First-principles data

With DFT-r2SCAN, we obtain for the (131) surface of LuTiTaO6 in P21/c an IP of 7.05 eV. Calculations on Mg2CdZn2Se5 (magnesium cadmium zinc selenide) in Imm2 with r2SCAN+rVV10 yield a heat of formation of -1.04 eV per atom. With DFT-r2SCAN, we obtain for Tl2PdF5 (thallium palladium fluoride) in P4/mmm an average volume per atom of 19.1 Å3/atom. Calculations on PdAsSe in P213 with r2SCAN+rVV10 yield an average volume per atom of 19.1 Å3/atom. Experimentally, PdAsSe (P213) has a volume of 18.87 Å³/atom (diffraction). Calculations on the Fe5Si2B (101) surface in I4/mcm with DFT-r2SCAN yield a WF of 4.30 eV. With DFT-r2SCAN, we obtain for La4P3Br in R-3m a crystallographic density D_x of 5.34 g/cm³, an energy above the convex hull of competing phases of 34 meV per atom, a cohesive energy of 5.23 eV per atom and a DOS at E_F of 0.46 per eV per atom. Calculations on AuInSe2 (gold indium selenide) in I-42m with DFT-HSE06 yield a theoretical energy band gap of 2.34 eV. Calculations on ZnInAlTe4 in P2/m with AMSET (on HSE06's bands) yield an electron drift mobility in the photodiode of 45.2 cm²/Vs and a hole mobility in the photodiode of 29.4 cm²/Vs.